Computed values

formula	space group	system	measured	theory	result
monoclinic mercuric cyanamide	P2₁/c	-1.5% biaxial strain in the (001) plane	unstrained HgCN2 (P21/c): volume = 15.25 Å³/atom (diffraction)	rev-vdW-DF2	V/N 15.3 Å³/atom
NaRhF6	R-3	-	-	PBEsol+DMFT	maximum long-time d-shell magnetic moment in the paramagnetic phase 1.678 μ_B; largest instantaneous d-shell magnetic moment 2.038 μ_B
TiMn2Se6	P-3m1	at 2 GPa	-	r2SCAN+rVV10	density of states N(E) averaged over approximately E_F ± 0.2 eV 0.307 states/eV per atom; spin polarisation in the vicinity of the Fermi level 63.52 %; maximum local spin moment 3.353 μ_B
monoclinic AgCa₂CuLa₂Pd₂	Cm	at 1.5 GPa	-	HSE	calculated bandgap 0.00 eV